DFT results

FeB4 (space group Pnnm) by PET-OMat-S (machine-learned potential) -> atomic volume 7.2 Å³/atom [expt.: volume = 7.28 Å³/atom (diffraction)]
CoFe (space group Cmmm), -1% biaxial strain in the (001) plane by revPBE -> atomic volume 11.6 Å³/atom [expt.: unstrained CoFe (Pm-3m): volume = 11.66 Å³/atom (diffraction)]
ZrHf4N5 (space group R-3m), at 5 GPa by PET-MAD-S 1.6 (machine-learned potential) -> atomic volume 11.5 Å³/atom
MoW2N3 (space group P-6m2) by DFT-PBE -> atomic volume 10.3 Å³/atom